Simulation summary

[DFT-r2SCAN] defect chalcopyrite CdGa2Se4 in I-4, (001)-plane biaxial strain: -3%, cell clamped out of plane: mean electron mass = 0.17 electron masses [measured: unstrained CdGa2Se4 (I-4): electron mass = 0.14 m_e (single crystal, 13 K, analysis of measured exciton spectra)]
[rev-vdW-DF2] ordered Hf0.75Zr0.25S2 in P-3m1: mean electron mass = 0.69 electron masses
[mBJ] ScAlGa2O6 in Cm: mean electron mass = 0.48 electron masses
[DFT-r2SCAN] orthorhombic La2TiO5, under biaxial strain of +1% in the (001) plane: mean electron mass = 2.23 electron masses